Sc3RuC4 (Immm): calculated and measured properties

Volume: calculated: MACE-MPA-0 (machine-learned potential) 11.49 Å³/atom; GGA-PBEsol 11.23 Å³/atom; GGA-PBE 11.58 Å³/atom; PET-OMat-S (machine-learned potential) 11.64 Å³/atom; r2SCAN+rVV10 11.43 Å³/atom; PET-MAD-S 1.6 (machine-learned potential) 11.51 Å³/atom; SevenNet-0 (machine-learned potential) 11.65 Å³/atom; LDA 10.99 Å³/atom; r2SCANh 11.44 Å³/atom; r²SCAN 11.5 Å³/atom | measured: 11.51 Å³/atom (293 K, diffraction)